Computed values

| Formula | Space group | Case | Method | Remark | Result | measured |
|---|---|---|---|---|---|---|
| (001) Mo2VO6 surface | P42/mnm | film 12.5 angstroms in thickness | AM05 | doubtful: the cell's symmetry or starting geometry may have kept it from a lower structure | magnetic moment 0.16 Bohr magnetons per atom | - |
| (110) Ru2NiCu surface | P4/mmm | film 3.6 angstroms in thickness | r²SCAN+rVV10 | - | γ_surf 2.79 J/m² | - |
| HfZr2SSe5 | P3m1 | Cl substituting for Se (site 3 of 5), 1 in 20 | r²SCAN+D3(BJ) | - | calculated energy of the lowest unoccupied state relative to the highest occupied state 0.000 eV | - |
| Sc2Pt8As | P4/mmm | - | r2SCAN meta-GGA | - | lattice parameter a 3.983 Å; unit-cell parameter c 11.12 Å | - |
| RbNa2TaSe4 | I-42m | substitutional P on the Se site, 1 in every 16 substituted | HSE06 hybrid DFT | - | net spin magnetic moment per cell 1 μB; maximum spin magnetic moment on a single atom 0.284 μB | - |
| cubic boron arsenide | F-43m | - | DFT-LDA | - | mean atomic volume 13.2 A^3/atom | volume = 13.63 Å³/atom (diffraction) |
| WAlO4 | Cmmm | substitutional Sc on the W site, 1 in every 4 substituted | r2SCAN meta-GGA | doubtful: the average over energy may be far from the value at the Fermi level itself, and can even change the other way | D(E) averaged from about 0.4 eV below to about 0.4 eV above EF 0.120 states/eV per atom | - |
| Al5GaS6 | Cm | - | r²SCAN+D3(BJ) | - | average electron effective mass 0.87 m_e | - |
| Ti6C5 | - | (110) film, about 9 Å thick, with Hf for the outermost Ti | DFT-LDA | - | D(E) averaged from about 0.2 eV below to about 0.2 eV above EF 0.437 states/eV per atom | - |
| GdFeSi | P4/nmm | - | DFT (PBEsol) | - | lattice parameter a 3.989 Å; unit-cell parameter c 6.556 Å | a = 4.001, c = 6.798 Å (PbFCl type) |
| HfZr2S3Se3 | Cm | - | HSE06+D3 | - | calculated electronic band gap 1.28 eV | - |
| (110) BaMg3La2 surface | P4/mmm | film 11.3 angstroms in thickness | BLYP | - | WF 1.74 eV | - |
| B-type lutetium oxide | - | substitutional P on the O site (site 2 of 5), 1 in every 18 substituted | PBEsol+D3 | doubtful: it includes the strain energy of another functional's geometry | substitution energy 7.74 eV | - |
| Y3GaSe2 | Immm | (010) surface, 14.4 Å film | HSE06 hybrid DFT | - | D(E) averaged from about 0.2 eV below to about 0.2 eV above EF 0.196 states/eV per atom | - |
| (11-20) ZrAgAl surface | P63/mmc | film 6.8 angstroms in thickness | rev-vdW-DF2 | - | D(E) averaged from about 0.2 eV below to about 0.2 eV above EF 1.113 states/eV per atom | - |
| (0001) TiMo4 surface | R-3m | film 9.1 angstroms in thickness | HSE06 hybrid DFT | doubtful: it includes the strain energy of another functional's geometry | γ_surf 3.02 J/m² | - |